DFT results

Within PBEsol, Au5 Pd3 Sn8 (P-3m1) ((0001) biaxial strain, ε = -0.75%) is found to have a volume of 21 Å³ per atom.
ordered Al₀.₅Ga₀.₅P₀.₅As₀.₅ (C2) was studied in PBEsol, where its volume equals 22 Å³ per atom.
Within PET-OMat-S (machine-learned potential), ordered HgTe₀.₂₅Se₀.₇₅ (P-43m) ((001) biaxial strain, ε = +3%) is found to have a volume of 33 Å³ per atom.
C4 Nb1 Zr3 (R-3m) was studied in PET-OMat-S (machine-learned potential), where its volume equals 13 Å³ per atom.
C6 Hf3 Nb1 Ta2 (C2/m) was studied in PBE, where its volume equals 12 Å³ per atom.
Within PET-OMat-S (machine-learned potential), NbFeSb (F-43m) is found to have a volume of 18 Å³ per atom.
SnSi7Ge8 (P-4m2) (at 6 GPa) was studied in PBEsol, where its volume equals 21 Å³ per atom.
Within PBEsol, As1 In3 P1 Sb1 (Cm) (-1.5% [100] uniaxial strain) is found to have a volume of 29 Å³ per atom.
Within MACE-MPA-0 (machine-learned potential), C1 Ga1 In2 W2 (Amm2) is found to have a volume of 18 Å³ per atom.
BP (Fm-3m) was studied in SevenNet-l3i5 (machine-learned potential), where its volume equals 11 Å³ per atom. When BP (F-43m) is measured, the volume is 11.77 Å³/atom (diffraction).
MgPbO3 (R3c) (at 5 GPa) was studied in r2SCAN, where its volume equals 12 Å³ per atom.
ordered ReS₁.₅Te₀.₅ (Imm2) was studied in LDA, where its volume equals 18 Å³ per atom.
Hf1 N5 Ta1 Ti3 (R3m) was studied in SevenNet-l3i5 (machine-learned potential), where its volume equals 10 Å³ per atom.
Within PBEsol+D3(BJ), 2H delafossite copper aluminum oxide ((0001) biaxial strain, ε = +2.4%) is found to have a volume of 10 Å³ per atom. Experimentally, unstrained CuAlO2 (P63/mmc) has a volume of 9.99 Å³/atom (diffraction).
cubic barium titanate (Pm-3m) was studied in PBE, where its volume equals 13 Å³ per atom. When BaTiO3 (Pm-3m) is measured, the volume is 12.86 Å³/atom (diffraction).
Within MACE-MPA-0 (machine-learned potential), Ge4 Ni1 Pt1 Ru2 (Pm) (+1% [100] uniaxial strain) is found to have a volume of 15 Å³ per atom.
Within PET-MAD-S 1.6 (machine-learned potential), C2 Ge2 Si3 Ta1 (Cmm2) is found to have a volume of 16 Å³ per atom.
C1 Ge8 Si7 (Cm) was studied in MS2, where its volume equals 20 Å³ per atom.
ordered Cd₀.₂₅Zn₀.₇₅O (Pm) was studied in MACE-MPA-0 (machine-learned potential), where its volume equals 13 Å³ per atom.
Cu1 Pd3 (Pmmm) was studied in PBEsol, where its volume equals 14 Å³ per atom.
PbZrO2Se (P4/mmm) was studied in LDA, where its volume equals 18 Å³ per atom.
SnS₂ (tin disulfide) (Fd-3m) ((001) biaxial strain, ε = +1%) was studied in PBE, where its volume equals 25 Å³ per atom.
Within PET-OMat-S (machine-learned potential), C1 Cr2 N1 Nb2 (P4mm) is found to have a volume of 12 Å³ per atom.
As2 S3 Y4 (P-6m2) was studied in PBEsol, where its volume equals 25 Å³ per atom.
Ru4Ir3 (R-3m) was studied in PBEsol, where its volume equals 14 Å³ per atom.
Ti3Ta3C4N2 (P4mm) was studied in PET-OMat-S (machine-learned potential), where its volume equals 11 Å³ per atom.
Within PET-OMat-S (machine-learned potential), Be3 Ca1 O4 (I-42m) is found to have a volume of 9 Å³ per atom.
rock-salt LiCl (Fm-3m) (at 6 GPa) was studied in CHGNet 0.3.0+D3(BJ) (machine-learned potential), where its volume equals 14 Å³ per atom. When LiCl (Fm-3m) at ambient pressure is measured, the volume is 17.00 Å³/atom (diffraction).
Ga1 N3 Sc2 (P3m1) was studied in MACE-MPA-0 (machine-learned potential), where its volume equals 13 Å³ per atom.
Within PBE, NiSi (nickel monosilicide) (Pmmn) (at a pressure of 8 GPa) is found to have a volume of 11 Å³ per atom. As measured, NiSi (Pnma) at ambient pressure has a volume of 12.09 Å³/atom (diffraction).
Within SevenNet-l3i5 (machine-learned potential), Cr1 Mn1 Te2 (P-3m1) is found to have a volume of 23 Å³ per atom.
Within PBE, ZnHgS2 (R3m) is found to have a volume of 23 Å³ per atom.